Computed values

Formula, Symmetry, System, measured, Functional, Remark, Result
Ga₆P₃SbAs₂, Pm, -, -, SCAN, doubtful: it includes the strain energy of another functional's geometry, energy relative to the composition-weighted average of Ga₂PAs and Ga₂PSb in their Pm forms 13.51 meV/atom
Pd4Se5S3, R3, -, -, PET-OMAD-S (machine-learned potential), -, volume 18.4 Å^3/atom
MnP-type PtSi, -, "(001) facet, 11.8 Å thick layer", -, DFT-PBEsol, -, average distance from each atom to its closest neighbor 2.403 Å; slab thickness between the outermost nuclei 10.82 Å; shortest interatomic contact 2.365 Å
WMoS₂Se₂, P1, "neutral S-site vacancy (VS) (site 3 of 4), 24 atoms per supercell", "WMoS2Se2 (alloy, P63/mmc): optical gap 1.74 eV (nanostructure, UV-Vis absorbance)", rev-vdW-DF2, -, theoretical widest DOS gap near the Fermi level EF 0.559 eV; theoretical HOMO-LUMO gap 0.559 eV